First-principles data

[r2SCAN] CrTi4Se8 [C2/m]: shear modulus G = 36.6 GPa, Young's modulus E = 88.2 GPa, Poisson's ratio = 0.21, ρ = 5.31 g/cm^3, bulk modulus under hydrostatic loading = 47.6 GPa, AU = 0.55
[r²SCAN+U] Sc2VO5 [Pna21]: stiffness matrix element C44 = 88.2 GPa, stiffness matrix element C55 = 110 GPa, stiffness matrix element C66 = 78.9 GPa
[r2SCAN] ordered Ta2.5Nb2.5W [C2/m]: width of the energy range where the principal components of Re ε differ in sign = 0.00 eV, mean interband ε″ (800–2500 nm) = 35
[r2SCAN] chursinite (Hg3AsO4): volume = 17.4 Å3/atom [measured: volume = 16.99 Å³/atom (diffraction)]
[r²SCAN+rVV10] Tl3TbEr2Se6 [C2/m]: out-of-plane hole effective mass (⊥ ab) = 0.16 mₑ, effective mass of holes in the b direction = 0.46 mₑ, effective mass of holes in the a direction = 0.46 mₑ
[r2SCAN] YZn4Si2 [Cmmm]: Y 4d projected DOS at the Fermi level (states/eV per Y atom) = 0.36, Zn 3d projected DOS at the Fermi level (states/eV per Zn atom) = 0.010, Si 3p projected DOS at the Fermi level (states/eV per Si atom) = 0.20
[r²SCAN+SOC] Tl4TiSe4 [P21/c]: hole-band spin splitting = 0.00 meV, α (VB spin splitting) = 0.00 eV Å, CB spin splitting = 0.00 meV, k-linear conduction-band spin-splitting coefficient = 0.00 eV Å
[r²SCAN+rVV10] K3SiS3 [C2/m]: shear modulus G = 16.0 GPa, Young's modulus E = 39.9 GPa, Poisson's ratio = 0.25, ρ = 2.14 g/cm^3, bulk modulus under hydrostatic loading = 26.0 GPa, AU = 0.43